Computed values

Crystal; Symmetry; Case; Theory; Remark; Result; expt.
InGa₃TeSe₃; P3m1; -; PBE+D3(BJ); doubtful; "Hill-averaged shear modulus GH 14.09 GPa; VRH Young's modulus 36.39 GPa; elastic tensor component C11 67.05 GPa; elastic tensor component C12 32.79 GPa; elastic tensor component C13 12.38 GPa; elastic tensor component C33 35.38 GPa"; -
TaNb₃As₂P₂; Cm; +0.75% (010) biaxial strain; TPSS; -; theoretical band gap Eg 0.00 eV; -
Ta2V3Si; P63/mmc; +4.5% biaxial strain in the (0001) plane; GGA-PBEsol; -; density of states within about 0.4 eV of the Fermi energy 1.069 states/eV per atom; -
ScAlN₂; P4/mmm; -0.8% (110) biaxial strain; GGA-PBE; -; theoretical lowest direct band-gap energy E_dir 0.717 eV; -
BaSr₂P₂O₈; R3̄m; -; GGA-PBE; -; hole conductivity effective mass (directional harmonic mean) 2.063 mₑ; -
Hf₃ZrO₈; P4̄2m; +0.5% (001) biaxial strain; GGA-PBE; -; electron effective mass m* 0.92 mₑ; -
CSi₅N₈; R3̄m; -; GFN1-xTB (tight binding); doubtful; hole conductivity effective mass (directional harmonic mean) 4.741 mₑ; -
W₂Mo₂Te₅SSe₂; Cm; -2.4% (100) biaxial strain; r2SCAN+rVV10; -; theoretical lowest direct band-gap energy E_dir 0.998 eV; -
Ga₃AlN₄; P3m1; +2.4% (101̄0) biaxial strain; PBE+D3(BJ); -; theoretical band gap Eg 2.02 eV; Al0.25Ga0.75N (alloy): optical gap = 4.2 eV (film, nanostructure, 10 K, approximate absorption edge, waveguide layer in GaN quantum dot heterostructure, photoluminescence excitation)
Cs₂Ni₂Cl₃I₃; Cm; -1% uniaxial strain parallel to [001]; GGA-PBE; -; "largest single-site spin moment (m_max) 1.362 μ_B; strain energy 0.373 meV/atom; uniaxial stress (+ tensile, − compressive) -0.303 GPa"; -
Ag₂FCl; P4/mmm; -; MS2; -; hole conductivity effective mass (directional harmonic mean) 0.607 mₑ; -
Nb2O5; Pbam; +1.5% biaxial strain in the (001) plane, other dimensions held; HSE; -; theoretical band gap Eg 3.79 eV; unstrained Nb2O5 (phase not stated): band gap = 3.4 eV (approximate)
Sn2Co; I4/mcm; -; SevenNet-0 (machine-learned potential); -; cell volume per atom 18.6 A^3/atom; volume = 18.42 Å³/atom (diffraction)
CdCoF4; Cmmm; -; mBJ; -; largest single-site spin moment (m_max) 2.859 μ_B; -
Hg2SSe; P3m1; -; GGA-PBE; -; lowest zone-center optical phonon frequency (negative if imaginary) 22.02 1/cm; -
HfZr₃S₈; P4̄m2; -; MACE-MPA-0 (machine-learned potential); -; cell volume per atom 20.9 A^3/atom; -
CuCrOS; Pm; +1.2% [010]/[100] shear strain; GGA-PBEsol; doubtful: the cell may not be fully relaxed; "shortest S–X distance (X in the first shell) 2.277 angstrom; maximum distance from S to its first-shell neighbors 2.676 angstrom"; -
NbMnCoGa; F-43m; -; SevenNet-l3i5 (machine-learned potential); -; "Hill-averaged shear modulus GH 17.60 GPa; VRH Young's modulus 50.61 GPa; elastic tensor component C11 146.5 GPa; elastic tensor component C12 130.7 GPa; elastic tensor component C44 29.84 GPa; ν_VRH 0.438"; -
CdMgSSe; P3m1; -; GGA-PBE; -; "Hill-averaged shear modulus GH 16.49 GPa; VRH Young's modulus 44.43 GPa; elastic tensor component C11 72.23 GPa; elastic tensor component C12 39.98 GPa; elastic tensor component C13 33.47 GPa"; -
Li4YTaO6; C2; +2.4% uniaxial strain along [100]; GGA-PBEsol; -; "hole conductivity effective mass (directional harmonic mean) 1.614 mₑ; strain energy 1.355 meV/atom; uniaxial stress (+ tensile, − compressive) 1.985 GPa"; -
cubic perovskite BaSnO₃; -; starting from the Pm-3m structure; MACE-MPA-0+D3(BJ) (machine-learned potential); -; formation energy per atom -2.46 eV per atom; -
WZ InP; -; -; GGA-PBEsol; -; theoretical band gap Eg 0.41 eV; InP (P63mc): band gap = 1.42 eV (nanostructure, 300 K, photoluminescence)
CdZnSSe; P3m1; under 1 GPa pressure; GGA-PBE; -; "lattice parameter a 4.080 angstrom; cell length c 13.53 angstrom; density ρ 4.920 g/cc; ⟨dNN⟩ 2.461 angstrom; shortest Zn–X distance (X in the first shell) 2.344 angstrom; maximum distance from Zn to its first-shell neighbors 2.491 angstrom"; -
Ba₄SbNbS₈; C2/m; +1.2% uniaxial strain parallel to [010]; GGA-PBE; -; cell volume per atom 28.3 A^3/atom; -